Computed values

hybrid DFT (HSE06) gives KNa$_{8}$V$_{3}$O$_{3}$S$_{9}$ (P2$_{1}$) a computed energy gap of 2.95 eV.
hybrid DFT (HSE06) gives WSb$_{2}$O$_{6}$ (Pc) a computed energy gap of 2.85 eV. As measured, WSb2O6 (P-1) has a band gap of 2.42 eV (nanostructure, UV-vis absorption edge of a suspension).
hybrid DFT (HSE06) predicts that BiMgSbTeO$_{8}$ (C2) has a computed energy gap of 3.50 eV.
DD-r2SCANH gives h-BN (P63/mmc) a computed energy gap of 6.69 eV. As measured, it has a band gap of 5.8 eV (hexagonal, direct).
PBE0 predicts that RbLuZnF$_{6}$ (Pnma) has a computed energy gap of 8.08 eV.
r2SCAN+rVV10 gives Hg$_{3}$TaW$_{2}$S$_{6}$ (Amm2) a computed energy gap of 0.00 eV.
hybrid DFT (HSE06) gives ordered HgAs$_{0.75}$P$_{1.25}$ (P1) a computed energy gap of 1.38 eV.
hybrid DFT (HSE06) gives RhTa$_{9}$O$_{24}$ (P1) a computed energy gap of 3.41 eV.
TASK gives Ti6Sn7O26 (P21/c) a computed energy gap of 3.15 eV.
G0W0 with spin-orbit coupling gives ScIr(BO$_{3}$)$_{2}$ (R$\bar{3}$) a computed energy gap of 4.10 eV.
hybrid DFT (HSE06) predicts that P4Se3 (P21/m) has a computed energy gap of 2.57 eV.
r2SCAN+rVV10 gives TiNb2O (P21/m) a computed energy gap of 0.00 eV.
hybrid DFT (HSE06) gives palladium dioxide (Pnnm) a computed energy gap of 1.46 eV.
hybrid DFT (HSE06) predicts that cesium niobate (R$\bar{3}$) has a computed energy gap of 5.29 eV.
hybrid DFT (HSE06) gives CuCdBeAlTe$_{4}$ (I$\bar{4}$) a computed energy gap of 2.51 eV.
hybrid DFT (HSE06) predicts that Be$_{4}$MoO$_{7}$ (F$\bar{4}$3m) has a computed energy gap of 3.07 eV.